compound, symmetry, case, method, remark, result, experiment
Cu2NiGe, Pmmn, "(012) surface, no spin", DFT-r2SCAN, -, E_vac − EF 4.80 eV, -
SnO2, P21/c, -, DFT-HSE06, -, calculated energy band gap 3.16 eV, "SnO2 (phase not stated): band gap 3.6 eV (bulk, approximate)"
Zr4W3Mo3Re2, P-6m2, -, DFT-r2SCAN, -, modulus of rigidity 69 GPa; Young's modulus 189 GPa, -
Ti3W2Pt2C4(0001) surface, R-3m, -, DFT-r2SCAN, -, E_vac − EF 4.75 eV, -
Sc6Ti20WC26(100) surface, Fm-3m, -, DFT-r2SCAN, -, E_surf 1.59 J/m², -
ScIn3P4, P63mc, -, r²SCAN+rVV10, -, shallow-donor binding energy in the hydrogenic effective-mass approximation 137.4 meV; effective Bohr radius of a hydrogenic donor 4.3 Å; static dielectric constant for point-charge screening 12.1, -
NaW4Si9P15, P-3m1, -, r²SCAN+rVV10, -, formation energy per atom -0.29 eV atom⁻¹, -
cubic double perovskite Sr2AlSbO6, -, -, DFT-HSE06, -, "calculated smallest direct band-gap energy Eg,dir 4.13 eV", -
KGd(CO3)2(100) surface, Pmc21, -, DFT-r2SCAN, -, E_surf 0.59 J/m², -
KCo2Sb2, I4/mmm, -, r²SCAN+rVV10, -, formation energy per atom -0.09 eV atom⁻¹, -
MgHgSi2P4, I-4, -, DFT-r2SCAN, -, ε∞ (r2SCAN) 9.74, -
V2O5, Pnma, -, DFT-HSE06, -, average volume per atom 15.3 Å3/atom, V2O5 (Pmmn): volume 12.91 Å³/atom (diffraction)
Ti2InN, P63/mmc, -, DFT-r2SCAN, -, theoretical density 6.52 g/cc; E_compound − E_competing phases -52 meV per atom; atomization energy per atom 5.34 eV atom⁻¹; Fermi-level density of states 0.55 per eV per atom, density 6.54 g/cm³ (theoretical density from lattice parameters)
Sr2Y2O5, Cmcm, -, DFT-r2SCAN, -, average volume per atom 15.5 Å3/atom, -
V7Si, I4/mmm, -, DFT-r2SCAN, -, theoretical density 6.09 g/cc; E_compound − E_competing phases 69 meV per atom; atomization energy per atom 4.87 eV atom⁻¹, -
Y9Mg17, Cmmm, -, DFT-r2SCAN, the magnetic order is undecided, net spin moment 0.07 μB per atom, -